Calculated properties

| Crystal | Space group | Case | Method | Result | expt. |
|---|---|---|---|---|---|
| beta-bismuth(III) arsenate | - | - | r2SCAN | shear modulus G 43 GPa; modulus of elasticity 117 GPa | - |
| AlCaFO4Sr2 | Fmmm | - | r²SCAN+U ΔSCF, scaled to measurement | estimated lowest 4f→5d absorption energy of Ce³⁺ 3.33 eV | - |
| CeGa2 | P6/mmm | - | r2SCAN | ΔHf -0.72 eV/atom | formation enthalpy = -213.3 kJ/mol (high-temperature direct synthesis calorimetry) |
| HfMoTc | Imma | (100) surface | r2SCAN | workfunction 4.22 eV | - |
| KSbClF3 | Pbca | - | r2SCAN | theoretical density 3.54 g/cc; energy above the convex hull of competing phases -9 meV/atom; cohesive energy per atom 3.67 eV/atom | density = 3.5 g/cm³ (measured density) |
| Lu2O5Zr | Cmcm | neutral vacant oxygen site (Vac_O), O-rich chemical potentials | HSE06 | E_f 6.52 eV | - |
| LaPt2Zn4(100) surface | P42/mnm | - | r2SCAN | surface formation energy 1.17 J m⁻² | - |
| RhS16W7 | Amm2 | non-spin-polarized | HSE06+D3 | computed band gap 0.00 eV | - |
| Ge4SSe3(001) surface | P-1 | - | r²SCAN+D4 | ionization potential (IP) 5.06 eV | - |
| yttrium monochloride | R-3m | - | r²SCAN+rVV10 | interlayer slip barrier per unit area 1.09 meV Å⁻²; barrier height for layer gliding (at the higher-barrier gap where there are two) 1.09 meV Å⁻² | - |
| Ca3Mg5O24Si8 | P1 | - | r2SCAN | ΔHf -3.15 eV/atom | - |
| YRhSi2 | Cmcm | - | r2SCAN | shear modulus G 42 GPa; modulus of elasticity 114 GPa | - |
| Ni2Tb2Zn(011) surface | Immm | non-spin-polarized | r2SCAN | workfunction 2.92 eV | - |
| Ge2Te3(11-26) surface | R-3m | - | r²SCAN+rVV10 | surface formation energy 0.39 J m⁻² | - |
| Ag2GeMgSe4 | I-4 | indium replacing germanium (In_Ge) | the study of a defect (r²SCAN+rVV10, against HSE06's band edges) | defect formation energy for a midgap Fermi level, minimized over the allowed atomic chemical potentials 0.63 eV | - |
| massicot (lead monoxide) | - | - | rev-vdW-DF2 | ΔHf -1.18 eV/atom | formation enthalpy = -218.2 kJ/mol (yellow, 298.15 K) |